Computed values

Compound; Symmetry; Case; observed; Theory; Remark; Maximum zone-center phonon frequency (no LO-TO splitting) [cm⁻¹]
L12 Fe3Ga; -; -; -; DFT-PBEsol; without LO-TO splitting; 301
HgZnSSe; R3m; -1% biaxial strain in the (0001) plane; -; optPBE-vdW; without LO-TO splitting; 275
KTlSSe; I2_12_12_1, no. 24; -; -; DFT-PBEsol; without LO-TO splitting; 288
c-Zr3N4; I-43d; +2% biaxial strain in the (001) plane; -; DFT-HSE06; without LO-TO splitting; 684
InGa4P2As3; R3m, no. 160; +2.4% biaxial strain in the (0001) plane; -; DFT-r2SCAN; without LO-TO splitting; 366
scheelite-type BaMoO4; I41/a; +2.4% uniaxial strain along [100]; unstrained BaMoO4 (I41/a): highest zone-centre phonon = 892 cm⁻¹ (spontaneous Raman); DFT-PBEsol; without LO-TO splitting; 891
Cs4BeAs2; R-3m; -; -; PET-OMat-S+D3(BJ) (machine-learned potential); without LO-TO splitting; 764
ZrO2; Pca21; +3.6% shear strain between [001] and [010]; unstrained ZrO2 (monoclinic, P21/c): highest zone-centre phonon = 757 cm⁻¹ (highest Raman-active mode, Raman spectroscopy); DFT-PBEsol; without LO-TO splitting; 712
NbWSSe3; P3m1, no. 156; +0.8% biaxial strain in the (0001) plane; -; GFN1-xTB (tight binding); "doubtful: it relaxed to a cell whose proportions differ from the given one's by over 8%; without LO-TO splitting"; 322
MnFeAl2; P4/mmm; -; -; DFT-PBEsol; without LO-TO splitting; 352
AuCu2Sn; Amm2; -; -; PET-OMat-S (machine-learned potential); without LO-TO splitting; 192
VWGe4; C2/m, no. 12; -; -; PET-OMAD-S (machine-learned potential); without LO-TO splitting; 266